rock salt HfC (Fm$\bar{3}$m, #225) by r2SCAN → atomic volume 12.5 A^3/atom
CuAu-ordered AlCuS$_{2}$ by HSE06+D3 → atomic volume 17.9 A^3/atom [experiment: AlCuS2 (I-42d): volume = 18.57 Å³/atom (diffraction)]
Ni-Pt-Al compound NiPtAl$_{2}$ (P2$_{1}$, #4) by r2SCAN → atomic volume 13.4 A^3/atom
Gd-Y-Pt-Pb compound Gd$_{3}$Y$_{2}$Pt$_{2}$Pb (Fmm2, #42) by r2SCAN → atomic volume 26.7 A^3/atom
L12 Nb$_{3}$Si by r2SCAN → atomic volume 16.7 A^3/atom [experiment: volume = 18.79 Å³/atom (diffraction)]
radium nickel boride RaNi$_{12}$B$_{6}$ (R$\bar{3}$m, #166) by r2SCAN → atomic volume 10.6 A^3/atom
AsTeI (P2$_{1}$/m, #11) by r²SCAN+D4 → atomic volume 33.4 A^3/atom
orthorhombic perovskite MgNaH$_{3}$ by r2SCAN → atomic volume 10.9 A^3/atom [experiment: volume = 11.38 Å³/atom (diffraction)]
Lu-Y-Pt compound LuY$_{2}$Pt (Pnma, #62) by r2SCAN → atomic volume 27.2 A^3/atom
Y-Cu-Al compound YCu$_{4}$Al (Cmmm, #65) by r2SCAN → atomic volume 15.1 A^3/atom
K$_{3}$PO$_{4}$ (Pmmn, #59) by r2SCAN → atomic volume 16.6 A^3/atom
Cs2CaH2F2 (I4/mmm) by r²SCAN+rVV10 → atomic volume 21.2 A^3/atom
Ni-Be-Al compound NiBe$_{4}$Al (F$\bar{4}$3m, #216) by BEEF-vdW → atomic volume 9.2 A^3/atom
lead nickel fluoride Pb$_{2}$NiF$_{6}$ (I4/mmm, #139) by r²SCAN+U → atomic volume 13.6 A^3/atom
sodium lutetium oxide NaLuO$_{2}$ (P6$_{3}$/mmc, #194) by r2SCAN → atomic volume 13.2 A^3/atom
potassium barium oxide K$_{2}$BaO$_{2}$ (R$\bar{3}$m, #166) by r²SCAN+rVV10 → atomic volume 22.2 A^3/atom
scandium iron boride ScFe$_{6}$B$_{6}$ (Cmmm, #65) by r2SCAN → atomic volume 9.3 A^3/atom
potassium calcium aluminum silicide KCaAl$_{6}$Si$_{2}$ (P4/mmm, #123) by PBE → atomic volume 22.9 A^3/atom
lithium tantalum oxide Li$_{3}$TaO$_{4}$ (I$\bar{4}$3m, #217) by r2SCAN → atomic volume 9.3 A^3/atom [experiment: Li3TaO4 (C2/c): volume = 9.43 Å³/atom (293 K, diffraction)]
PtB2S2 (P21/c) by r2SCAN → atomic volume 12.8 A^3/atom
Ca3La8N9H2 (P-1) by r²SCAN+rVV10 → atomic volume 17.8 A^3/atom
Ba2AuO2I (I4/mmm) by r²SCAN+rVV10 → atomic volume 24.5 A^3/atom
V-W compound VW (Cmmm, #65) by r²SCAN+rVV10 → atomic volume 14.5 A^3/atom
Pd-Ga compound Pd$_{2}$Ga (Pnma, #62) by r2SCAN → atomic volume 14.6 A^3/atom [experiment: volume = 14.43 Å³/atom (295 K, diffraction)]
Ba-Ag-Bi compound BaAgBi (P4/nmm, #129) by r2SCAN → atomic volume 33.2 A^3/atom [experiment: BaAgBi (P63/mmc): volume = 32.39 Å³/atom (diffraction)]
HfZrO2 (Cm) by r2SCAN → atomic volume 12.7 A^3/atom
ThPtZn (Pnma) by r2SCAN → atomic volume 20.8 A^3/atom
Ti3Ge2N4 (P63/mmc) by r2SCAN → atomic volume 11.3 A^3/atom
skippenite (Bi2TeSe2) (R-3m) by HSE06+D3 → atomic volume 28.9 A^3/atom [experiment: volume = 29.43 Å³/atom (diffraction)]
Zn3(PO4)2 (P-1) by r2SCAN → atomic volume 11.2 A^3/atom [experiment: Zn3(PO4)2 (C2/c): volume = 12.80 Å³/atom (diffraction)]
Li-Y-Pt-Pb compound LiYPtPb (F$\bar{4}$3m, #216) by r2SCAN → atomic volume 19.6 A^3/atom
Nb$_{5}$Te$_{2}$S$_{2}$ (C2/m, #12) by r²SCAN+rVV10 → atomic volume 19.0 A^3/atom